Computed values

formula; symmetry; system; method; remark; calculated smallest direct gap [eV]; measured
lithium hydroxide (LiOH); P4/nmm; biaxially strained by +2% in the (001) plane; GW (G0W0 from PBE); -; 7.400; -
cubic ZrO2; Fm-3m; -; PBE+SOC; -; 3.850; ZrO2 (monoclinic, P21/c): smallest direct gap = 5.3 eV (electron energy loss spectroscopy)
palmierite-type Nb2Ba3O8; -; -; HSE06@PBE; -; 6.236; -
hieratite (potassium hexafluorosilicate); -; biaxially strained by +2% in the (001) plane; GGA-PBE; -; 7.045; unstrained K2SiF6 (Fm-3m): optical gap = 9.6 eV (powder, 7.3 K, exciton peak in synchrotron VUV luminescence excitation spectrum)
cubic SrTiO3; Pm-3m; -; GW (G0W0 from LDA); -; 3.760; smallest direct gap = 3.75 eV (cubic perovskite)
WMoO6; Imma; +3.6% uniaxial strain along [001]; GGA-PBE; doubtful: the gap is so narrow that the bands may be crossed or inverted; 0.125; -
HfSTe; -; sheet; r²SCAN; -; 0.880; -
Pb2GaSbO6; P4/mmm; +2.25% uniaxial strain along [110], other dimensions held; GGA-PBEsol; -; 0.481; -
NbTa2K3O9; P4/mmm; -; HSE; -; 3.560; -
Sb8Se6Te5S; -; sheet, +3% biaxial strain in its plane; LDA; -; 0.621; -
AlAgAs2P2; C2; at 1.5 GPa; HSE06@PBE; -; 1.880; -
Pb3S2Se; I4/mmm; biaxially strained by -0.5% in the (001) plane; revPBE; -; 0.310; -
GeSiO4; Cmmm; biaxially strained by -1.5% in the (001) plane; PBE0@PBE; -; 5.488; -
spinel magnesium indium selenide; -; -; PBE0@PBE; -; 2.423; -
GeSiO2S2; C2; [010], [100] shear strain component = +1.5%; GGA-PBEsol; -; 2.390; -
α-mercury sulfide; -; biaxially strained by -2.25% in the (10-10) plane; GW (G0W0 from PBE); -; 1.892; unstrained HgS (red HgS, P3121): band gap = 2.1 eV